Simulation summary

| formula | space group | case | measured | theory | remark | result |
|---|---|---|---|---|---|---|
| tetragonal Ga3Nb5 | I4/mcm | (101) slab, 6.8 Å film | - | BEEF-vdW | - | work function φ 4.1 eV |
| trigonal AuPt2Zn7 | P3m1 | - | - | SevenNet-0 (machine-learned potential) | without LO-TO splitting | highest Γ-point phonon frequency 203 1/cm |
| hexagonal AsBiZr2 | P6_3/mmc | substitutional Cd on the Bi site, 1 in 8 | - | DFT-LDA | - | electronic DOS in a window of about ±0.4 eV centered on the Fermi energy 0.470 states/eV per atom |
| CaPdCd | Pnma | neutral Ca-on-Cd antisite, 24-atom cell, from the pure elements | - | r2SCAN meta-GGA | - | defect formation enthalpy ΔHf 0.4 eV |
| tetragonal CaCu4P2 | P4_2/mnm | (001) slab, 9.4 Å film | - | DFT (PBEsol) | - | surface energy γ 1.3 J/m^2 |
| wurtz-stannite Ag2CdS4Si | - | - | band gap = 2.56 eV (powder, diffuse reflectance) | DD-r2SCANH | - | computed maximum gap around the Fermi energy 2.640 eV; computed gap between the highest occupied and lowest unoccupied levels 2.640 eV |
| orthorhombic diindium selenide | Cmcm | (001) slab, 6.0 Å film | - | DFT (PBEsol) | - | electronic DOS in a window of about ±0.2 eV centered on the Fermi energy 0.306 states/eV per atom |
| monoclinic AuCs2CuSe2 | C2/m | (010) slab, 8.1 Å film | - | DFT (PBEsol) | - | EA 2.7 eV |
| chalcopyrite zinc germanium diphosphide | - | - | bulk modulus = 79 GPa (energy-dispersive x-ray diffraction in a diamond anvil cell) | HSE12s | - | bulk modulus K 84 GPa |
| Tl3TaS4 | I-43m | - | band gap = 2.7 eV (optical absorption edge) | GW (G₀W₀@r2SCAN) | - | computed maximum gap around the Fermi energy 3.486 eV; computed gap between the highest occupied and lowest unoccupied levels 3.486 eV |
| monoclinic Hf2Se3Te | C2/m | substitutional Sb on the Te site, 1 in 4 | - | optB88-vdW | - | electronic DOS in a window of about ±0.4 eV centered on the Fermi energy 0.203 states/eV per atom |
| orthorhombic BeGeP2 | Fdd2 | - | - | DFT (PBEsol) | - | strong-absorption edge at α = 10 × 10⁴ cm⁻¹ 2.510 eV; R at 589 nm 36.43 %; real part of the complex refractive index at 589 nm 4.041; absorption index k at 589 nm 0.122; real part of the complex refractive index at 193 nm 1.444; absorption index k at 193 nm 2.976 |
| tetragonal Al3CuGa4La2 | P-4m2 | neutral missing Al atom (5-fold site), 30-atom cell, from the pure elements | - | DFT (PBEsol) | - | defect formation enthalpy ΔHf 0.2 eV |
| hexagonal CoRuTa | P6_3/mmc | - | - | MACE-MPA-0 (machine-learned potential) | - | second-order elastic constant C44 115.2 GPa; ν (Hill average) 0.319; longitudinal wave speed cL in a polycrystal 5.875 km/s; speed of sound (shear waves, polycrystal) 3.029 km/s; Debye temperature ΘD from the average sound velocity 418.3 K |
| tetragonal CoSiSr | P4/nmm | (100) slab, 9.7 Å film | - | r2SCAN+rVV10 | - | work function φ 3.2 eV |
| La2YLuO6 | P21/c | neutral Y-on-Lu antisite, 40-atom cell, from the pure elements | - | HSE06 hybrid DFT | - | defect formation enthalpy ΔHf 0.0 eV |